Calculated properties

* wurtzite GaP (space group P6$_{3}$mc), under uniaxial strain of -1.6% in the [0001] direction: r2SCAN meta-GGA calculated min. direct gap 1.581 eV; vs observed: GaP (P63mc): band gap = 2.19 eV (nanostructure, film, 10 K, photoluminescence excitation)
* Al1 Ga1 Sb2 (space group P3m1): GW (G0W0 from PBE) calculated min. direct gap 0.713 eV
* Ba1 O3 Ti1 (space group Pm), biaxial ε$_{∥}$ = +1.5%, (001) plane: GW (G0W0 from PBE) calculated min. direct gap 3.480 eV; vs observed: unstrained Ba1 O3 Ti1 (P4mm): smallest direct gap = 3.05 eV (298 K, optical absorption)
* chalcopyrite ZnSnSb$_{2}$, P = 2 GPa: r2SCANh calculated min. direct gap 0.808 eV; vs observed: ZnSnSb2 (chalcopyrite, I-42d) at ambient pressure: band gap = 0.4 eV